Computed values

r2SCAN+rVV10 predicts that Nb2PdSe2S4 (C2/m, monoclinic) has an exfoliation energy of 23.0 meV/Å², an exfoliation energy of 78 meV/atom, a layer states at Fermi level of 0.18 per eV per atom, a layer band overlap of 0.36 eV and a layer work function of 5.68 eV.
r2SCAN with HSE06 band edges predicts that B on S's site in SrB2S4 (P21/c) (site 4e at 0.47 0.2 0.06, in the growth that favours it most) (remark: further charges may be stable) has a formation energy with Fermi level in mid gap of 3.22 eV.
r2SCAN with HSE06 band edges predicts that a beryllium atom occupying a boron lattice site in Sr3B2S6 (C2/c, monoclinic) (in the growth that favours it most) has a formation energy with Fermi level at valence band top (charge +1) of 0.62 eV, a formation energy with Fermi level at valence band top (charge 0) of 1.22 eV and a formation energy with Fermi level at valence band top (charge -1) of 2.11 eV.
r2SCAN+U predicts that the (100) inverse trirutile Cr2WO6 surface (terminated by 3 O, with Cr2W beneath) has a surface energy of 1.55 J/m².
r2SCAN+rVV10 predicts that SnS (P4/nmm, tetragonal) has a volume of 25.6 Å³ per atom. When SnS (Pnma) is measured, the volume is 24.19 Å³/atom (diffraction).
r2SCAN gives the (10-1) KBiP2S6 surface (P2_1, monoclinic) (S-terminated, with 2 S beneath) a calculated gap at face of 2.53 eV.
r2SCAN with HSE06 band edges gives scandium on the tungsten site in ScWN3 (P2_1/m, monoclinic) (remark: further charges may be stable) a transition level above valence band (+3/+2) of 0.77 eV, a transition level below conduction band (+3/+2) of 1.82 eV, a transition level above valence band (+2/+1) of 1.33 eV, a transition level below conduction band (+2/+1) of 1.26 eV, a transition level above valence band (+1/-3) of 1.60 eV and a transition level below conduction band (+1/-3) of 0.99 eV.
r2SCAN+rVV10 with HSE06 band edges gives C on As's site in Ca6Bi2AsP (P21/c) a transition level above valence band (+1/0) of 0.06 eV, a transition level below conduction band (+1/0) of 1.31 eV, a transition level above valence band (0/-1) of 0.63 eV and a transition level below conduction band (0/-1) of 0.74 eV.